According to SevenNet-l3i5 (machine-learned potential), IrAgCoCu (P3m1) has a compression modulus of 175 GPa.
At the PBEsol+DMFT level, FeCo3Zn4 (P4/mmm) shows a largest long-lived d-shell local moment in the paramagnetic state of 1.972 μ_B and an instantaneous d-shell moment (maximum over sites) of 2.372 μ_B.
According to BLYP, ZrIr6Al (P4/mmm) (+1% uniaxial strain along [001]) has a density of electronic states g(E) within roughly 0.2 eV on either side of the Fermi level of 0.877 states/eV per atom.
According to r2SCAN, Rh2CoCuAl4 (R-3m) has a crystallographic density D_x of 7.098 g/cm3, an average nearest-neighbor distance ⟨d_NN⟩ of 2.515 angstrom, a unit cell dimension a of 4.157 angstrom, a unit cell dimension c of 20.46 angstrom and a Cu-site bond length averaged over the 14 nearest neighbours of 2.735 angstrom.
According to PBEsol, HfNi2Sb (Fm-3m) has a volume of 15.0 Å3/atom.
According to PBEsol, Mn2AlAu (P4/mmm) (on the lattice of Mn2AlZn) has a net spin moment of 1.25 μB/atom.
At the PBEsol level, Ca2GaTaO6 (I4/m) shows a crystallographic density D_x of 6.153 g/cm3, an average nearest-neighbor distance ⟨d_NN⟩ of 2.058 angstrom, a unit cell dimension a of 5.421 angstrom, a unit cell dimension c of 7.838 angstrom and a Ca-site bond length averaged over the 12 nearest neighbours of 2.746 angstrom.
According to EAM (force field), Ti2W5 (C2/m) (+1.6% uniaxial strain along [010]) has a total energy per atom referenced to zero strain of 3.600 meV per atom and a uniaxial normal stress (compression negative) of 4.394 GPa.
At the r2SCAN level, AgTlTe2 (I-42d) (on the lattice of AgInTe2) shows an arithmetic mean of the Voigt and Reuss shear moduli of 11.82 GPa, a Hill Young's modulus E_H of 32.61 GPa, an elastic constant C11 of 54.47 GPa, an elastic constant C12 of 40.53 GPa, an elastic constant C13 of 40.75 GPa and an elastic constant C33 of 52.79 GPa.
According to HSE06+D3, ordered In0.625Ga0.375Se0.875S0.125 (P3m1) has a unit cell dimension a of 3.898 angstrom, a unit cell dimension c of 33.73 angstrom, a crystallographic density D_x of 5.118 g/cm3, an average nearest-neighbor distance ⟨d_NN⟩ of 2.557 angstrom, a shortest In nearest-neighbour distance of 2.608 angstrom and a largest In–ligand distance in the first coordination shell of 2.781 angstrom.
At the PBEsol level, LiLa2AuO2Se2 (P-4m2) shows a direction-averaged hole mass m_h (harmonic mean) of 0.456 m_e, an arithmetic mean of the Voigt and Reuss shear moduli of 34.46 GPa, a Hill Young's modulus E_H of 89.67 GPa, an elastic constant C11 of 147.6 GPa and an elastic constant C12 of 51.18 GPa.
According to PBEsol+DMFT, 2H-copper aluminum dioxide (P63/mmc) (+2.4% uniaxial strain along [11-20]) has a largest long-lived d-shell local moment in the paramagnetic state of 0.000 μ_B and an instantaneous d-shell moment (maximum over sites) of 0.362 μ_B.
According to WC, Fe4Ga3Ge (R3) has a net spin moment of 0.90 μB/atom.
At the r2SCAN level, Ca3Mg2Au2P4 (P-3m1) (+3.6% shear strain between [0001] and [1-100]) shows an average nearest-neighbor distance ⟨d_NN⟩ of 2.643 angstrom, a shortest P nearest-neighbour distance of 2.447 angstrom and a largest P–ligand distance in the first coordination shell of 3.059 angstrom.
According to PBEsol, Ga4As3Bi (Amm2) (Amm2 order) has a computed band gap E_g of 0.00 eV.
As measured, unstrained CsPbBr3 (Pnma) has a volume of 39.66 Å³/atom (293 K, diffraction). At the HSE06 level, caesium lead bromide (CsPbBr3) (P4/mbm) (-1% uniaxial strain along [100]) shows a volume of 41.2 Å3/atom.